Simulation summary

* Li3Tl in Fm-3m: SOGGA cell volume per atom 17.7 Å3/atom [observed: volume 18.55 Å³/atom (diffraction)]
* V2AlZn2 in P1: HISS cell volume per atom 14.0 Å3/atom
* Zn3PdAg in C2/c, under 7.5 GPa pressure: r2SCAN meta-GGA lattice parameter along the a axis 4.554 Å, cell parameter along the b axis 13.79 Å, lattice constant c 4.651 Å, mass per unit volume 9.799 g cm⁻³, average distance from each atom to its closest neighbor 2.610 Å, distance from zinc to the closest atom in its first coordination shell 2.584 Å
* Mg4RhCu3 in P4/mmm: MS0 computed E_gap 0.00 eV
* Ta3W4Ti in Pmm2: WC density of states N(E) averaged over approximately EF ± 0.2 eV 0.988 states/eV per atom
* Mo2Ru2CoIrSi6 in Fmm2, applied [010]–[001] shear of +3.6%: PET-OMAD-S (machine-learned potential) lowest zone-center optical phonon frequency (negative if imaginary) 121.8 cm⁻¹
* F in C2/m: HSE06+D3 (remark: without LO-TO splitting) highest-frequency Γ mode without LO–TO splitting 1099 cm⁻¹
* GeO in P21/m: rVV10 highest Γ-point phonon frequency of the simulation cell 458.8 cm⁻¹
* TiWPtAl3 in Amm2: GAM cell volume per atom 15.0 Å3/atom
* WVS3Se in P3m1, +1% biaxial strain in the (0001) plane: r2SCAN-L magnetic moment 0.15 μB/atom
* Heusler TiPd2Sn in Fm-3m: DFT-LDA lowest zone-center optical phonon frequency (negative if imaginary) 88.70 cm⁻¹
* Li2Al2Se3Te in C2: r2SCAN meta-GGA computed E_gap 3.14 eV
* Cs2AuInH6 in Cm: DFT (PBEsol) ΔHf -0.14 eV atom⁻¹
* HfSn2GeO8 in Cmmm: r2SCAN meta-GGA orientationally averaged effective hole mass (harmonic average) 1.700 mₑ
* KHClI in Pm, at 4 GPa: r2SCAN meta-GGA cell volume per atom 25.1 Å3/atom
* CaFeCoP2 in I-4m2: optB88-vdW+U (remark: doubtful: it relaxed to a cell whose proportions differ from the given one's by over 8%) cell volume per atom 14.9 Å3/atom